rhombohedral ordered Si$_{0.5}$Ge$_{0.3}$Sn$_{0.2}$ [R3m, no. 160], at 2 GPa | PBEsol | lattice parameter a 3.948 angstrom | c-axis lattice parameter 50.07 angstrom | volumetric mass density 4.392 g/cc | mean nearest-neighbour distance 2.415 angstrom | smallest first-neighbour distance of germanium 2.376 angstrom | distance from germanium to the furthest atom in its first coordination sphere 2.609 angstrom
alpha-Si$_3$N$_4$ [P31c, no. 159], +1.2% biaxial strain in the (0001) plane | PBE | lattice parameter a 7.903 angstrom | c-axis lattice parameter 5.625 angstrom | volumetric mass density 3.063 g/cc | mean nearest-neighbour distance 1.747 angstrom | smallest first-neighbour distance of silicon 1.740 angstrom | distance from silicon to the furthest atom in its first coordination sphere 1.767 angstrom [measured: unstrained Si3N4 (trigonal, P31c): density = 3.17 g/cm³; unstrained Si3N4 (α, hexagonal, P31c): a = 7.8 Å]
trigonal MgGeN$_2$ [P3m1, no. 156] | PBE | lattice parameter a 3.243 angstrom | c-axis lattice parameter 5.405 angstrom | volumetric mass density 4.213 g/cc | mean nearest-neighbour distance 1.892 angstrom [measured: MgGeN2 (Pna21): density = 4.41 g/cm³ (X-ray density, X-ray powder diffraction)]
cubic SnPdRhMn [F-43m, no. 216], at 15 GPa | PBEsol | lattice parameter a 6.122 angstrom | volumetric mass density 11.09 g/cc | mean nearest-neighbour distance 2.651 angstrom
orthorhombic CoZrH$_3$ [Cmcm, no. 63] | PBE | lattice parameter a 3.537 angstrom | unit-cell edge length b 10.37 angstrom | c-axis lattice parameter 4.312 angstrom | volumetric mass density 6.431 g/cc | mean nearest-neighbour distance 1.750 angstrom | smallest first-neighbour distance of zirconium 2.133 angstrom [measured: a = 3.527, b = 10.463, c = 4.343 Å (powder, 298 K, diffraction, on the paper's own axes), density = 6.5 g/cm³]
triclinic PdCuNa$_4$F$_8$ [P-1, no. 2], -0.8% biaxial strain in the (100) plane | r2SCAN | lattice parameter a 3.323 angstrom | unit-cell edge length b 5.702 angstrom | c-axis lattice parameter 9.220 angstrom | volumetric mass density 3.946 g/cc | mean nearest-neighbour distance 2.030 angstrom | smallest first-neighbour distance of sodium 2.229 angstrom
hexagonal Al$_3$Ni$_2$Ho [P6/mmm, no. 191] | PBE | lattice parameter a 8.990 angstrom | c-axis lattice parameter 4.061 angstrom [measured: a = 9.02, c = 4.052 Å (HoNi2.6Ga2.4 type)]
ZrNi6Si6 [P6/mmm], +0.75% uniaxial strain along [0001] | r2SCAN | lattice parameter a 4.904 angstrom | c-axis lattice parameter 7.580 angstrom | volumetric mass density 6.436 g/cc | mean nearest-neighbour distance 2.378 angstrom | smallest first-neighbour distance of zirconium 2.614 angstrom | distance from zirconium to the furthest atom in its first coordination sphere 3.106 angstrom